According to RPBE, a sheet of Br6 Fe1 V1 has a highest spin moment of any atom of 3.723 μ_B.

At the PET-OMat-S (machine-learned potential) level, Ni2AuSn (P4/mmm) (+1.2% biaxial strain in the (001) plane) shows an average volume per atom of 15 Å³ per atom.

According to PW91, C3 Ge1 Si3 Sn1 (Pm) (uniaxial [001] strain of -0.75%) has a DOS within ~0.4 eV of E_F of 0.077 states/eV per atom.

When CdO (Fm-3m) is measured, the density is 8.15 g/cm³ (293 K, crystalline). At the DFT (PBE) level, wurtzite cadmium(II) oxide (P63mc) shows a mass density of 6.236 g/cm³, a mean nearest-neighbour distance of 2.228 Å, a cell length a of 3.683 Å, a lattice constant c of 5.822 Å and an avg. NN distance at the Cd site (4 neighbors) of 2.232 Å.

According to DFT (PBE), WTeMoO9 (P2/m) has a formation energy from the elements of -1.4 eV/atom.

According to DFT (PBE), Fe1 Ge2 La1 Mn1 (I-4m2) (+4.5% strain along [110], no Poisson relaxation) has a DOS within ~0.2 eV of E_F of 1.057 states/eV per atom, a spin polarization near the Fermi level of -8.93 %, a highest spin moment of any atom of 2.673 μ_B, an energy difference ΔE with respect to the unstrained lattice of 43.84 meV atom⁻¹ and a uniaxial stress (tension positive) of 6.604 GPa.

According to MACE-MPA-0 (machine-learned potential), Cd3 Mg2 O8 Zn3 (P3m1) (uniaxial [0001] strain of +1.2%) has an energy difference ΔE with respect to the unstrained lattice of 0.709 meV atom⁻¹ and a uniaxial stress (tension positive) of 1.380 GPa.

At the DFT (r2SCAN) level, TiMo2CrB4 (Amm2) shows a magnetic moment of 0.2 Bohr magnetons per atom.

At the DFT (PBEsol) level, Al1 Bi2 Fe1 O6 (R3) (keeping the Bi2RuFeO6 lattice) shows a calculated E_gap of 0.9 eV.

At the DFT (PBEsol) level, Na2HCl (R-3m) shows an average volume per atom of 18 Å³ per atom.

Experiment gives Bi0.5Na0.5TiO3 (rhombohedral perovskite, R3c) a band gap of 3.3 eV. At the hybrid DFT (HSE06) level, NaBiTi2O6 (C2/m) shows a calculated E_gap of 4.1 eV.

According to SevenNet-0 (machine-learned potential), ordered CoGe0.25Si0.75 (R3) (at p = 16 GPa) (remark: without LO-TO splitting) has a maximum zone-center phonon frequency (no LO-TO splitting) of 459 cm-1.

At the DFT (PBE) level, a sheet of Cl4 Cr3 In1 O4 (ε_biax = -1.5% in plane) shows a highest spin moment of any atom of 3.082 μ_B.

At the DFT (PBEsol) level, B4 Mn1 Ta1 (R3m) shows a magnetic moment of 0.2 Bohr magnetons per atom.

According to PBE+D3(BJ), 1T-nickel ditelluride (P-3m1) ((0001) in-plane biaxial strain of -2%) has a strain along the (0001) plane normal of 2.357 %.

At the DFT (PBE) level, Bi1 Li1 O6 Ti2 (R3) (ε_biax = +3% in the (0001) plane, all other strains zero) shows an effective mass of electrons of 0.95 m_e.